First-principles data

FeF2 in P42/mnm, (001) surface, 4.2 Å film; PBE (remark: not the ground state); work function Φ 4.2 eV
In, (110)-oriented film, about 13 Å thick, with silver in place of the outermost indium; PBEsol; work function Φ 4.3 eV
(010)-oriented PtPdSi2 surface in Pmc21, 17.8-Å-thick slab; r2SCAN+SOC; work function Φ 4.8 eV
W2MoSi6 in C222, (001) surface, 19.9 Å film; PBE; work function Φ 4.2 eV
(001)-oriented NiAl surface in P213, 6.9-Å-thick slab; PW91; work function Φ 4.4 eV [observed: NiAl (Pm-3m): work function 4.8 eV (single crystal, (110) face)]
(100)-oriented ordered W0.4Mo0.6 surface in C2/m, 19.4-Å-thick slab; r2SCAN; work function Φ 4.1 eV
HfGe2 in Cmcm, (001) surface, 9.4 Å film; MS2; work function Φ 4.2 eV
(110)-oriented MnFe surface in P4/mmm, 6.9-Å-thick slab; PBEsol (remark: doubtful); work function Φ 4.9 eV
NbMoSe4 in Pmmn, sheet, 2 layers; LDA; work function Φ 5.9 eV
CdIn2, (001) film, about 8 Å thick ({111} on the underlying cubic axes), with Sn for the outermost In; WC; work function Φ 4.0 eV
ZrMoS4 in Pmmn, nanosheet, N = 2 layers; LDA; work function Φ 6.4 eV
NbC in P63/mmc, (10-10) surface, 10.8 Å film; r2SCAN; work function Φ 3.6 eV [observed: NbC (Fm-3m): work function 4.02 eV (298 K)]
(001)-oriented cubic CoGe surface, 9.3-Å-thick slab; PBE; work function Φ 4.5 eV
δ′-NbN in P63/mmc, (10-10) surface, 7.7 Å film; PBE; work function Φ 3.6 eV [observed: NbN (phase not stated): work function 3.92 eV]
BiSbTe3, neutral Bi-on-Te antisite (next to 2 Bi and 1 Sb) in a sheet, 20-atom cell; PBEsol (remark: doubtful); work function Φ 4.8 eV
NiCu5, (010)-oriented film, about 11 Å thick, with iron in place of the outermost copper; PBEsol; work function Φ 4.7 eV
Ga3Al2As3Sb2 in I-4m2, (100) surface, 6.3 Å film; SCAN; work function Φ 5.0 eV
(001)-oriented AgFeAs surface in P4/nmm, 6.0-Å-thick slab; r2SCAN (remark: doubtful); work function Φ 3.5 eV
Ru2PtCoAl2 in P4mm, (110) surface, 6.2 Å film; r2SCAN (remark: doubtful); work function Φ 4.9 eV
(010)-oriented WSiGe surface in Pmmn, 16.0-Å-thick slab; PBEsol; work function Φ 4.5 eV
Zr, (10-11)-oriented film, about 10 Å thick, with yttrium in place of the outermost zirconium; PBE; work function Φ 3.4 eV
(110)-oriented TiFe surface in Pm-3m, 16.5-Å-thick slab; r2SCAN+rVV10; work function Φ 4.6 eV
KIn2Ga2 in I4/mmm, (100) surface, 11.5 Å film; PBE; work function Φ 3.5 eV
(100)-oriented SrPd2As2 surface in P4/nmm, 4.4-Å-thick slab; PBEsol; work function Φ 4.0 eV